Calculated properties

rev-vdW-DF2 predicts that chlorine at the iodine position (site 2 of 2) in β-bismuth monoiodide (substitution level 1/12) has a calculated widest band gap in the vicinity of the Fermi level of 0.636 eV and a calculated energy separation between the highest filled and lowest empty states of 0.636 eV. In experiments on BiI (C2/m), the band gap is 0.14 eV (ARPES on cleaved). TASK gives a neutral vacancy on the sodium sublattice (site 2 of 2) in Na$_{3}$InCl$_{6}$ (P$\bar{3}$1c, #163) (periodic cell with 40 atoms) a calculated widest band gap in the vicinity of the Fermi level of 5.492 eV and a calculated energy separation between the highest filled and lowest empty states of 0.000 eV.